Simulation summary

Measurements on unstrained Li2GeTeO6 (R3) find a band gap of 4.65 eV (powder, diffuse reflectance). When rhombohedral Li<sub>2</sub>GeTeO<sub>6</sub> (R3) (-1% (11-20) biaxial strain) is calculated with DFT (PBE), the calculated electronic band gap is 1.9 eV.
We ran hybrid DFT (HSE06) on orthorhombic LuBaO<sub>2</sub>I (Cmcm) (using the BaBiO<sub>2</sub>I cell parameters) and found that its calculated electronic band gap is 4.1 eV.
When rhombohedral InTlHg<sub>4</sub>Sr<sub>2</sub> (R-3m) (-1.2% [0001] uniaxial strain) is calculated with DFT (PBEsol), the calculated electronic band gap is 0.0 eV.
In the lab, In0.5Al0.5P (zincblende random alloy, F-43m) shows a smallest direct gap of 2.6 eV (film, low-temperature optical absorption). We ran PBEsol+D3 on tetragonal ordered In<sub>0.5</sub>Al<sub>0.5</sub>P (P-4m2) ((001) plane strained biaxially by +1%, remaining dimensions unchanged) and found that its calculated electronic band gap is 1.4 eV.
We ran HSE03 on HgBe2SeTe2 (I-4m2) and found that its calculated electronic band gap is 1.2 eV.
When hexagonal BaNa<sub>4</sub>CS (P-6m2) (using the Na<sub>4</sub>SrCS cell parameters) is calculated with optB88-vdW, the calculated electronic band gap is 0.0 eV.
In experiments on unstrained Li3Sb (β, Fm-3m), the band gap is 1.25 eV. When cubic trilithium antimonide (using the Li<sub>3</sub>Bi cell parameters) is calculated with HSE06@PBE, the calculated electronic band gap is 1.1 eV.
We ran DFT (r2SCAN) on LiZnC12 (P6/mmm) (+0.8% biaxial strain in the (11-20) plane) and found that its calculated electronic band gap is 0.0 eV.
When InGaSe2 (P63mc) (-1.5% biaxial strain in the (0001) plane) is calculated with PBE+D3(BJ), the calculated electronic band gap is 0.8 eV.
When La2AlAs3 (P-6m2) (at 0.5 GPa) is calculated with DFT (PBEsol), the calculated electronic band gap is 0.0 eV.
We ran DFT-LDA on cubic Zr<sub>2</sub>CN (Fd-3m) and found that its calculated electronic band gap is 0.0 eV.
We ran DFT (PBE) on Ba2OCl2 (Cmmm) (on the lattice of Ba2OBr2) and found that its calculated electronic band gap is 3.1 eV.
When Ti2SiGe (P-6m2) (-0.8% biaxial strain in the (0001) plane) is calculated with DFT (PBEsol), the calculated electronic band gap is 0.0 eV.
We ran PW91 on tetragonal ordered GeZr<sub>0.5</sub>Hf<sub>0.5</sub>O<sub>3</sub> (P4/mmm) and found that its calculated electronic band gap is 1.4 eV.
We ran SCAN on orthorhombic NaIO<sub>2</sub>F<sub>2</sub> (Cmcm) (-1.2% (010) biaxial strain) and found that its calculated electronic band gap is 4.5 eV.
We ran PBE0@PBE on monoclinic In<sub>3</sub>Se<sub>2</sub>S (Cm) (-1% (100) biaxial strain) and found that its calculated electronic band gap is 1.6 eV.
Experimentally, In0.5Al0.5N (alloy, wurtzite, P63mc) has an optical gap of 2.56 eV (film, sputtered on sapphire, degenerate n-type 10^20-10^21 cm-3, Burstein-Moss shifted). We ran HSE06+D3(BJ) on trigonal ordered In<sub>0.5</sub>Al<sub>0.5</sub>N (P3m1) and found that its calculated electronic band gap is 1.7 eV.
We ran HSE06@PBE on orthorhombic WGeO<sub>4</sub> (Pnna) (+0.5% (010) biaxial strain) and found that its calculated electronic band gap is 2.4 eV.
We ran PBE+D3(BJ) on monoclinic Bi<sub>3</sub>Sb<sub>5</sub> (Cm) (Cm-ordered, unlike-pair fraction 42%) and found that its calculated electronic band gap is 0.0 eV.
When monoclinic Mo<sub>3</sub>TaS<sub>7</sub>Te (Cm) (-1% (100) biaxial strain) is calculated with r²SCAN+D3(BJ), the calculated electronic band gap is 0.0 eV.
When TaBiBa2O6 (R-3) is measured, the band gap is 3.2 eV (film, 40 nm, optical absorption). When cubic TaBiBa<sub>2</sub>O<sub>6</sub> (uniaxial [001] strain of +2%, laterally clamped) is calculated with HSE06@PBE, the calculated electronic band gap is 3.9 eV.
When LuYAl2O6 (P4/mmm) is calculated with DFT (r2SCAN), the calculated electronic band gap is 3.5 eV.
When monoclinic Ti<sub>5</sub>C<sub>2</sub>N<sub>3</sub> (C2/m) ((001) plane strained biaxially by +1.5%, remaining dimensions unchanged) is calculated with DFT (r2SCAN), the calculated electronic band gap is 0.0 eV.
We ran hybrid DFT (HSE06) on tetragonal VTaSe<sub>5</sub> (I4mm) (at 8 gigapascals) and found that its calculated electronic band gap is 0.0 eV.